DFT results

Crystal; Symmetry; Case; Theory; Remark; Result; lab value
Al2 Mg1; Cmmm, No. 65; -; EAM (force field); -; total energy with respect to the I4/mmm-ordered phase -16.51 meV atom⁻¹; -
CaF2; Fm-3m; -0.75% uniaxial strain along [110]; GW (G0W0 from PBE); -; theoretical direct band gap 10.84 eV; unstrained CaF2 (Fm-3m): smallest direct gap 12.1 eV (far-UV reflectance)
Cd2 Hg1 S1 Se2; Imm2, No. 44; -; DFT (PBE); -; "density 5.904 g/cm^3; mean nearest-neighbour distance 2.614 Å; unit-cell parameter a 4.342 Å; cell length b 13.02 Å; cell parameter along the c axis 6.124 Å; Hg-site bond length averaged over the 4 nearest neighbours 2.663 Å"; -
InS; Pnnm; started as P21/c; r2SCAN meta-GGA; -; "density 4.904 g/cm^3; mean nearest-neighbour distance 2.525 Å; cell length b 10.65 Å; cell parameter along the c axis 3.961 Å; smallest separation between any indium atom and another atom 2.525 Å"; density 5.2 g/cm³ (orthorhombic, 298 K), a = 4.443, b = 10.642, c = 3.94 Å (diffraction, on the paper's own axes)
CuGaSe2; P4/mmm; -; DFT-LDA; -; cell volume per atom 17.3 Å³ per atom; CuGaSe2 (I-42d): volume 21.76 Å³/atom (293 K, diffraction)
Ag1 Cd2 Fe1 O4; P2/m, No. 10; -; DFT (PBE); -; cell volume per atom 13.0 Å³ per atom; -
tetragonal rutile vanadium(IV) oxide; -; uniaxial strain ∥ [100]: +3%; DFT (PBE); -; theoretical E_gap 0.00 eV; unstrained VO2 (monoclinic M1, P21/c): band gap 0.7 eV (approximate, insulating phase below 68 C)
ordered Mg0.5Cd0.25Zn0.25O; P3m1, No. 156; applied [1-100]–[0001] shear of +4.5%; DFT (PBEsol); without LO-TO splitting; highest-frequency Γ mode without LO–TO splitting 620 cm⁻¹; -